Simulation summary

formula	symmetry	case	method	remark	volume [Å³/atom]	experiment
AgTaO3	C2/m	-	GGA-PBEsol	-	13.0	AgTaO3 (R3c): volume = 12.10 Å³/atom (diffraction)
Ag2AlBSe4	I-4	-	r2SCAN meta-GGA	-	21.8	-
BeSe2	Pa-3	under 2 GPa pressure	rMS-RPBEl	-	17.0	-
IrIn2BiO8	Cmmm	(001)-plane biaxial strain: +0.8%	r2SCAN meta-GGA	-	12.9	-
Pd5AuSn3	P63/mcm	at 2.5 GPa	GGA-PBEsol	-	16.5	-
TaNi6Cd	P4/mmm	-	r2SCAN meta-GGA	-	12.3	-
Hf2Ni21C6	Fm-3m	-	GGA-PBE	-	9.9	-
ordered Hg0.5Zn0.5Se0.125S0.125Te0.75	P1	(001)-plane biaxial strain: +2.4%	PET-OMat-S (machine-learned potential)	-	31.9	-
Pb3Ti2O5F4	I4/mmm	under 4 GPa pressure	r2SCAN meta-GGA	-	12.5	-
SrLa2Pd9	R-3m	under 4 GPa pressure	PET-MAD-S 1.6 (machine-learned potential)	-	18.7	-
IrCo2	P-3m1	(0001)-plane biaxial strain: +2.4%	MACE-MPA-0 (machine-learned potential)	-	12.9	-
Co2B	I4/mcm	under 5 GPa pressure	HSE12s	doubtful: the cell isn't fully relaxed	9.1	Co2B (I4/mcm) at ambient pressure: volume = 8.85 Å³/atom (diffraction)
TiAl5TaRe2	Cm	-	GGA-PBEsol	-	15.1	-
rock-salt HgSe	-	initial structure: rock salt	PET-OMat-S (machine-learned potential)	-	24.5	HgSe (F-43m): volume = 28.07 Å³/atom (diffraction)
WO2	Fm-3m	-	rMS-RPBEl	-	10.0	WO2 (P21/c): volume = 11.09 Å³/atom (diffraction)
MgZn5S4Se2	P3m1	-	HSE06 hybrid DFT	-	21.5	-